Compound  Space group  System  Method  Result  experiment
ordered CdSe₀.₆Te₀.₄  Imm2  fixed Hg₅Se₃Te₂ cell  hybrid DFT (HSE06)  calculated Eg (direct) 1.279 eV  CdSe0.6Te0.4 (hexagonal, P63mc): band gap 1.55 eV (film, optical absorption)
Li2TiSe3  Imm2  -  hybrid DFT (HSE06)  calculated Eg (direct) 2.714 eV  -
AuCuSb₂Se₄  I4̄  -  r²SCAN+D3(BJ)  calculated Eg (direct) 0.598 eV  -
Na₂SrSnS₄  I4̄2m  -  QSGW  calculated Eg (direct) 4.567 eV  Na2SrSnS4 (R3c): band gap 3.12 eV (powder, optical absorption edge)
BaSr₂S₃  P3̄m1  -  DFT (LDA)  calculated Eg (direct) 2.315 eV  -
CdSiO₃  R3̄  -  PBE0  calculated Eg (direct) 5.056 eV  CdSiO3 (P21/c): band gap 5.1 eV (powder, 10 K, synchrotron UV-VUV luminescence excitation edge)
Ca₃SnF₂  Cmcm  -  PBE0  calculated Eg (direct) 2.105 eV  -
chalcopyrite MgSiN2  I-42d  at 5 GPa  GW (G₀W₀@HSE06)  calculated Eg (direct) 5.446 eV  MgSiN2 (Pna21): smallest direct gap 6.35 eV (film, optical transmittance)
Cd4Zn3S5Te2  R3m  -1% biaxial strain in the (0001) plane  HISS  calculated Eg (direct) 0.730 eV; strain energy 1.707 meV per atom; direction-averaged in-plane stress σip (positive for tension) -1.102 GPa  -
ordered In₀.₇₅Al₀.₂₅P₀.₅Sb₀.₅  Cmm2  -  GW (G₀W₀@HSE06)  calculated Eg (direct) 0.775 eV  -
Ge₃S₄Se₂  P3m1  -  hybrid DFT (HSE06)  calculated Eg (direct) 1.327 eV  -
monoclinic Ga2S3  Cc  -  WC  calculated Eg (direct) 1.667 eV  band gap 3.2 eV
AgI  P3̄m1  -  RS-DDH  calculated Eg (direct) 3.122 eV  AgI (P63mc): band gap 2.8 eV
ordered In₀.₄Ga₀.₆As₀.₂P₀.₈  Imm2  -  EV93  calculated Eg (direct) 1.300 eV  -
ordered GaAs₀.₂₅P₀.₂₅Sb₀.₅  I4̄  +1.5% [100] uniaxial strain, lateral dimensions fixed  B3LYP  calculated Eg (direct) 0.821 eV; strain energy 1.751 meV per atom; σ (uniaxial, tension positive) 1.409 GPa  -
KNa₂Bi  Fm3̄m  -  B3PW91  calculated Eg (direct) 0.992 eV  -